Simulation summary

DFT-LDA run on Sb2S3, sheet finished: E_vac − E_VBM = 5.72 eV
GGA-PBE run on alpha-lithium aluminate, (11-20) slab, 9.8 Å thick film finished: E_vac − E_VBM = 5.79 eV
DFT-LDA run on BeZnO2 (space group I-42d), (110) slab, 4.5 Å thick film finished: E_vac − E_VBM = 6.63 eV
HSE06@PBE run on ordered In0.5Al0.5P0.5As0.5 (space group P3m1), (11-20) slab, 4.1 Å thick film finished: E_vac − E_VBM = 6.06 eV
HSE run on CaCdAsBr (space group P-6m2), (11-20) slab, 7.2 Å thick film finished: E_vac − E_VBM = 4.96 eV
GGA-PBE run on arsenic triselenide (As2Se3), isolated sheet finished: E_vac − E_VBM = 5.05 eV
GGA-PBE run on ordered Sc0.5Al0.5N (space group P3m1), (11-20) slab, 10.0 Å thick film finished: E_vac − E_VBM = 4.26 eV
GGA-PBE run on Hg2SeTe (space group P3m1), (11-20) surface, 6.9 Å film finished: E_vac − E_VBM = 5.39 eV
HSE run on ZrO2 (space group P42/nmc), (100) surface, 3.6 Å film finished: E_vac − E_VBM = 7.13 eV
PBE+D3(BJ) run on beta-gallium(II) sulfide, isolated sheet, number of layers: 1 finished: E_vac − E_VBM = 6.26 eV; vs experiment: GaS (P63/mmc): ionisation energy 6.5 eV (ultraviolet photoemission in ultrahigh vacuum)
RPBE run on c-boron nitride, (110) slab, 19.1 Å thick film finished: E_vac − E_VBM = 6.58 eV
HSE run on WTe2, sheet, under -0.75% of biaxial strain in its plane finished: E_vac − E_VBM = 4.98 eV